First-principles data

With r2SCAN meta-GGA, we obtain for cubic ordered Si0.375Ge0.625 (P-43m) a computed electronic band gap of 0.63 eV. With SevenNet-0 (machine-learned potential), we obtain for a neutral Al_{i} center in trigonal Al2InScO6 (P-3m1) (30-atom cell, from the pure elements) an E_f of 4.61 eV. With HSE06+D3(BJ)-ATM, we obtain for a neutral N vacancy in wurtzite AlN (P63mc) (under +1% of biaxial strain in the (0001) plane, 36-atom cell) (remark: doubtful) a net spin magnetic moment per cell of 0.250 μB and a maximum atom-resolved spin moment of 0.006 μB. With DFT (PBEsol), we obtain for tetragonal ordered Hf0.5Ti0.5O2 (I41md) a V/N of 11.3 A^3/atom. With MACE-MPA-0 (machine-learned potential), we obtain for a Ge_{Ga} center (site 4 of 4) in a sheet of ordered GaSe0.75S0.25 (1 in 16) a substitution energy of 1.00 eV. With DFT (PBE), we obtain for the (10-10) surface of wurtzite CdS (P63mc) (14.6 Å film) a mean NN distance of 2.518 Å, a slab thickness d between the centres of the outermost atoms of 12.49 Å and a smallest interatomic separation of 2.431 Å. Calculations on the (110) surface of tetragonal AlCoAg (I4mm) (12.2 Å film) with DFT-LDA yield a WF of 4.88 eV. Calculations on monoclinic ordered In2S2.5Se0.5 (C2) with SevenNet-l3i5 (machine-learned potential) yield a G_Hill of 17.24 GPa, a VRH-averaged elastic modulus E of 47.68 GPa, a Poisson's ratio (Hill) of 0.383, a polycrystalline longitudinal sound velocity of 4.294 km/s, an aggregate shear-wave velocity VS of 1.870 km/s and a Debye temperature from elastic wave velocities of 219.4 K. With DFT (PBEsol), we obtain for Ti2TaNbO8 (Immm) an average distance d_avg from Nb to the 6 nearest atoms of 2.026 Å. With DFT (PBE), we obtain for a neutral Va_{Zr} center in monoclinic Al3Zr (C2/m) (32-atom cell, Al-rich) an E_f of 0.78 eV. Calculations on Au2In3Sn (R3m) with DFT (PBEsol) yield a near-Fermi-level density of states (DOS, window half-width ≈ 0.4 eV) of 0.361 states/eV per atom. With AM05, we obtain for a Bi_{Si} center (site 2 of 2) in tetragonal ZrHfSi2O8 (I-4m2) (1 in 6) (remark: doubtful: it includes the strain energy of another functional's geometry) a substitution energy of 9.19 eV. With MACE-MPA-0 (machine-learned potential), we obtain for a neutral Va_{V} center in tetragonal VGaAg2Te4 (I-4) (32-atom cell, from the pure elements) an E_f of 0.79 eV. With MACE-MPA-0 (machine-learned potential), we obtain for tetragonal ordered NaBr0.5Cl0.5 (P4/mmm) a Debye temperature from elastic wave velocities of 249.8 K. With HSEsol, we obtain for the (11-20) surface of trigonal AlGaAsSb (P3m1) (8.5 Å film) an electron affinity of 3.79 eV. With PBE+D3(BJ), we obtain for the (110) surface of tetragonal ordered Sn0.5Si0.5O2 (I41/amd) (7.0 Å film) (remark: doubtful: it includes the strain energy of another functional's geometry) a surface energy per unit area of 1.33 J m⁻². Calculations on hexagonal Co7Fe (P-6m2) with SevenNet-l3i5 (machine-learned potential) yield a K0 of 112 GPa. With DFT (PBEsol), we obtain for a neutral B_{i} center in FeB-type TiSi (32-atom cell, Si-rich) an E_f of 1.31 eV. Calculations on a Pb_{Ga} center in orthorhombic Ga2Ag2TeSe3 (Fmm2) (1 in 8) with r2SCAN meta-GGA yield a computed maximum gap around the Fermi energy of 0.238 eV and a computed E_LUMO − E_HOMO of 0.000 eV. Calculations on cubic Sn2CaSrO6 (Fm-3m) with DFT (PBE) (remark: doubtful) yield an average high-frequency dielectric constant of 4.315 and a long-wavelength refractive index n∞ averaged over polarisation directions of 2.077. With DFT (PBE), we obtain for an Al_{Ge} center in rhombohedral ordered Ge1.5Si1.5N4 (R-3m) (1 in 6) a substitution energy of -1.69 eV. Calculations on the (110) surface of tetragonal SnZnSb2 (I-42d) (8.8 Å film) with DFT-LDA yield a WF of 4.66 eV. Calculations on the (010) surface of orthorhombic ordered Sc0.5Al0.5N (Pna21) (6.8 Å film) with HSE06 hybrid DFT yield a computed lowest direct band-gap energy E_dir of 3.541 eV. Calculations on a neutral Hf vacancy (next to 6 N) in Hf3CN2 (P-3m1) (24-atom cell) with r2SCAN meta-GGA yield a near-Fermi-level density of states (DOS, window half-width ≈ 0.4 eV) of 0.155 states/eV per atom. Calculations on hexagonal Pt4PdSr (P-6m2) with DFT (PBE) yield an enthalpy of formation of -0.53 eV/atom. Calculations on a nanosheet of WSnS2Se2 with optB86b-vdW (remark: doubtful) yield a near-Fermi-level density of states (DOS, window half-width ≈ 0.4 eV) of 0.350 states/eV per atom. Calculations on a neutral Si vacancy in willemite-II Si3N4 (I-43d) (28-atom cell) with DFT (PBE) yield an average outward displacement of the defect's nearest neighbors of 0.135 Å and a largest host-atom relaxation distance of 0.163 Å. Calculations on the (100) surface of tetragonal BiMgK (P4/nmm) (12.2 Å film) with HSE06@PBE yield a computed lowest direct band-gap energy E_dir of 0.897 eV. Measurements on bulk BiMgK (P4/nmm) find a band gap of 0.02 eV (single crystal, 5.2 K, scanning tunnelling spectroscopy). Calculations on the (10-10) surface of 6H-ZnS (10.9 Å film) with DFT (PBEsol) yield an electron affinity of 4.16 eV. Experiment gives ZnS (cubic, F-43m) an electron affinity of 3.9 eV (298 K). Calculations on a neutral Va_{Ge} center (next to 1 Ge and 3 Si) in trigonal Sn2SiGe3 (P3m1) (24-atom cell) with DFT (PBEsol) yield an average outward displacement of the defect's nearest neighbors of -0.589 Å and a largest host-atom relaxation distance of 2.139 Å. Calculations on the (110) surface of Ni2Si (Fm-3m) (5.6 Å film) with DFT (PBE) yield a mean NN distance of 2.263 Å, a slab thickness d between the centres of the outermost atoms of 3.805 Å and a smallest interatomic separation of 2.249 Å. With PET-OMAD-S (machine-learned potential), we obtain for a neutral Va_{S} center (site 2 of 3) in a sheet of ordered As2S1.5Se1.5 (30-atom cell, from the pure elements) an E_f of 1.25 eV.